Calculations on Mg6GaGe2 (Immm) with DFT (r2SCAN) yield a shear modulus of 39 GPa and a Young's modulus of 94 GPa.
Calculations on Li2SrSiS4 (I-42m) with DFT (r2SCAN) yield a shear modulus of 27 GPa and a Young's modulus of 68 GPa.
Calculations on CdSnSbAs (Cc) with DFT (r2SCAN) yield a shear modulus of 23 GPa and a Young's modulus of 59 GPa.
With DFT (r2SCAN), we obtain for Zr2MoSi2 (P4/mbm) a shear modulus of 110 GPa and a Young's modulus of 272 GPa.
Calculations on BiCoS (P213) with r2SCAN+rVV10 yield a shear modulus of 79 GPa and a Young's modulus of 194 GPa.
Calculations on CaPd3P (P4/nmm) with DFT (r2SCAN) yield a shear modulus of 42 GPa and a Young's modulus of 111 GPa.
Calculations on ScSiI (P-3m1) with r2SCAN+rVV10 yield a shear modulus of 16 GPa and a Young's modulus of 42 GPa.
With r2SCAN+rVV10, we obtain for Sr2MnAs2 (Ibam) a shear modulus of 27 GPa and a Young's modulus of 69 GPa.
With r2SCAN+rVV10, we obtain for La3AlC (Pm-3m) a shear modulus of 37 GPa and a Young's modulus of 93 GPa.
Calculations on SrMgAg (Pnma) with DFT (r2SCAN) yield a shear modulus of 15 GPa and a Young's modulus of 39 GPa.
With r2SCAN+rVV10, we obtain for Rb2Zr3Te6 (C2/m) a shear modulus of 18 GPa and a Young's modulus of 46 GPa.
Calculations on KSO2Br (Pmmn) with r2SCAN+rVV10 yield a shear modulus of 5 GPa and a Young's modulus of 14 GPa.
With r2SCAN+U, we obtain for Ba3Fe10SnO20 (C2/m) a shear modulus of 40 GPa and a Young's modulus of 107 GPa.
Calculations on Tb2FeCo2 (Cmce) with DFT (r2SCAN) yield a shear modulus of 21 GPa and a Young's modulus of 58 GPa.
Calculations on Y3In5S12 (P21/m) with r2SCAN+rVV10 yield a shear modulus of 28 GPa and a Young's modulus of 75 GPa.
With DFT (r2SCAN), we obtain for β-AlF3 a shear modulus of 67 GPa and a Young's modulus of 140 GPa.
With DFT (r2SCAN), we obtain for Sc3Ni6Sn5 (Immm) a shear modulus of 45 GPa and a Young's modulus of 121 GPa.
Calculations on Co4B3 (C2/c) with DFT (r2SCAN) yield a shear modulus of 132 GPa and a Young's modulus of 339 GPa.
With r2SCAN+rVV10, we obtain for K2PdTe2 (Immm) a shear modulus of 11 GPa and a Young's modulus of 30 GPa.
Calculations on Nb11Ga4 (P2/m) with DFT (PBEsol) yield a shear modulus of 74 GPa and a Young's modulus of 194 GPa.
Calculations on V3PdCu (P4/nmm) with DFT (r2SCAN) yield a shear modulus of 57 GPa and a Young's modulus of 153 GPa.
With r2SCAN+rVV10, we obtain for Ba6Zn2Ga (I4/mmm) a shear modulus of 10 GPa and a Young's modulus of 24 GPa.
As measured, Ti5Si3 (Mn5Si3 type, P63/mcm) has a Young's modulus of 225 GPa. As measured, Ti5Si3 (P63/mcm) has a shear modulus of 96 GPa (single crystal, Hill average of elastic constants measured by resonance). Calculations on Ti5Si3 (I4/mcm) with DFT (PBEsol) yield a shear modulus of 80 GPa and a Young's modulus of 204 GPa.
Calculations on Rb4OI2 (I4/mmm) with r2SCAN+rVV10 yield a shear modulus of 6 GPa and a Young's modulus of 17 GPa.
Calculations on BiAs (R3m) with r2SCAN+D4 yield a shear modulus of 25 GPa and a Young's modulus of 63 GPa.
With DFT (PBEsol), we obtain for YMoC2 (Pnma) a shear modulus of 114 GPa and a Young's modulus of 290 GPa.
Calculations on Na2CaV4O12 (P4/nbm) with r2SCAN+U yield a shear modulus of 30 GPa and a Young's modulus of 75 GPa.
Calculations on NdB (R-3m) with r2SCAN+D4 yield a shear modulus of 26 GPa and a Young's modulus of 68 GPa.
Calculations on Mn4Fe2Ga3 (I4/mmm) with DFT (r2SCAN) yield a shear modulus of 64 GPa and a Young's modulus of 160 GPa.
With r2SCAN+rVV10, we obtain for PdSbSe (P213) a shear modulus of 37 GPa and a Young's modulus of 99 GPa.
Calculations on HfTe3 (P21/m) with r2SCAN+D4 yield a shear modulus of 18 GPa and a Young's modulus of 44 GPa.
With r2SCAN+rVV10, we obtain for Ag2PdF4 (I4/mmm) a shear modulus of 9 GPa and a Young's modulus of 25 GPa.